First-principles data

Crystal	Symmetry	System	lab value	Method	Remark	Result
CoPdNi intermetallic	P3m1	(11-20) surface, 5.2 Å thick film	-	DFT-PBEsol	-	net moment 0.97 μB per atom
Ta3Ge4Si2	C222	-	-	PET-OMat-S (machine-learned potential)	-	energy of formation -0.29 eV per atom
titanium tribromide (TiBr3)	P-1	2D form, N = 2 layers	-	PBE+D3(BJ)	-	mean distance to the nearest neighbour 2.545 Å; height between the outermost atoms 9.373 Å; mean spacing of the layers 6.253 Å
Heusler AlRu2Ti	-	(110) surface, 6.4 Å thick film	-	DFT-r2SCAN	-	work function 4.62 eV
YLuTa2O8	C2	Hf substituting for Ta (site 1 of 2), 1 in 4	-	DFT-r2SCAN	-	net spin moment of the cell 1 μB; largest spin moment on one atom 0.228 μB
NbTaScLaO8	Cm	-	-	SevenNet-l3i5 (machine-learned potential)	-	energy of formation -3.05 eV per atom
TiHfGe2Si2	F222	-	-	DFT-PBEsol	-	lattice constant a 4.990 Å; lattice constant b 8.542 Å; lattice constant c 8.831 Å
PtNiGeSi	P21/m	(010) surface, 3.5 Å film	-	DFT-PBEsol	-	mean distance to the nearest neighbour 2.273 Å; distance between the film's outermost nuclei 3.108 Å; shortest distance between two atoms 2.187 Å
LuPtIn intermetallic	P-62m	-	-	PET-OMAD-S (machine-learned potential)	-	energy of formation -0.96 eV per atom
germanium (Ge)	-	Si_Ge defect, 1-in-54 replacement	-	DFT-PBE	doubtful	substitution energy 0.10 eV
HfNbO4	P4/mmm	(101) surface, 8.7 Å film	-	DFT-PBE	-	density of states within about 0.2 eV of the Fermi level 0.760 states/eV per atom
CrGe2Se2S	Immm	-	-	DFT-PBEsol	doubtful: the cell and its end members may not have kept one structure	energy of mixing from CrGe2Se3 and CrGe2S3 in the Immm structure 14.66 meV/atom
PbSnSe2Te	R3m	sheet, 3 layers	-	r²SCAN+rVV10	-	density of states within about 0.2 eV of the Fermi level 0.281 states/eV per atom
MoFeCuMg intermetallic	P4mm	-	-	DFT-PBEsol	-	energy of formation 0.31 eV per atom
boron nitride (BN)	Fmm2	-	BN (phase not stated): band gap 6.4 eV (300 K, indirect)	rev-vdW-DF2	-	computed band gap 3.35 eV
Al3P2As	I-4m2	(100) surface, 9.9 Å thick film	-	HSE06@PBE	-	computed band gap 1.58 eV
rock-salt ZnO	Fm-3m	-	ZnO (phase not stated): band gap 3.2 eV (probably optical gap)	HSE06@PBE	-	computed band gap 2.74 eV
NbMoS4 (niobium molybdenum sulfide)	Cm	2D form, N = 3 layers	-	DFT-PBEsol	-	work function 6.13 eV
YScN2 (yttrium scandium nitride)	C2/m	-	-	DFT-PBEsol	-	shortest distance between two atoms 2.243 Å
LiCu2P2 (lithium copper phosphide)	I4/mmm	S_P defect, S doping level: 10%	-	DFT-PBE	-	density of states within about 0.4 eV of the Fermi level 0.199 states/eV per atom
Hg2GeO4	Fddd	-	a = 6.603, b = 10.596, c = 11.485 Å (diffraction, on the paper's own axes)	PBE+D3(BJ)	-	lattice constant a 6.748 Å; lattice constant b 10.96 Å; lattice constant c 11.54 Å; density 8.370 g/cm³; mean distance to the nearest neighbour 1.864 Å; mean spacing of the layers 2.741 Å
hcp Re	P63/mmc	(0001) surface, 11.1 Å film	-	EAM (force field)	-	surface energy 2.25 J/m²
B1 barium oxide	-	(110) surface, 6.0 Å thick film	bulk BaO (NaCl type, Fm-3m): smallest direct gap 3.98 eV (single crystal, 2 K, direct gap at X point)	PBE+D4	-	computed smallest direct gap 0.871 eV
MgZn4Te5 (magnesium zinc telluride)	R3m	-	-	WC	-	hole mass (harmonic mean over directions) 0.226 m_e
As5SbSe2Te7	P3m1	-	-	HSEsol	-	computed widest gap near the Fermi level 0.216 eV; computed gap between filled and empty levels 0.216 eV
CrTaO4	I41md	-	-	r²SCAN+rVV10	-	energy of formation -2.88 eV per atom
CoPd intermetallic	C2/m	(001) surface, 4.4 Å thick film	-	MEAM (force field)	-	surface energy 2.00 J/m²
CsRbAu2Se2 (cesium rubidium gold selenide)	-	(010)-oriented film, slab thickness of about 11 Å, indexed in the ordered cell, Rb atoms nearest the surface replaced with Ag	-	HSE06@PBE	-	computed band gap 1.91 eV
2H-tungsten diselenide	-	S_Se defect, 1-in-16 replacement	undoped WSe2 (layer-type, P63/mmc): band gap 1.2 eV	PBE0@PBE	-	computed widest gap near the Fermi level 1.985 eV; computed gap between filled and empty levels 1.985 eV
TiNbO4 (titanium niobium oxide)	P2_1/c	(001) surface, 10.2 Å thick film	-	DFT-PBE	-	density of states within about 0.2 eV of the Fermi level 0.404 states/eV per atom; spin polarisation near the Fermi level 44.30 %; largest spin moment on one atom 0.435 μB
Li3Cu2Cl5 (lithium copper chloride)	C2/m	-	-	DFT-PBE	-	hole mass (harmonic mean over directions) 3.490 m_e; shear modulus (Hill average) 7.31 GPa; Young's modulus (Hill average) 19.21 GPa; highest zone-centre vibration of the computed cell 405.8 cm⁻¹; Poisson's ratio (Hill average) 0.314; longitudinal speed of sound in a polycrystal 3.156 km/s
ferroelectric lithium tantalate	R3c	Li_i (q = 0) defect, 40-atom simulation cell, with respect to the elemental phases	-	DFT (LDA)	doubtful: it includes the strain energy of another functional's geometry	defect formation energy -0.70 eV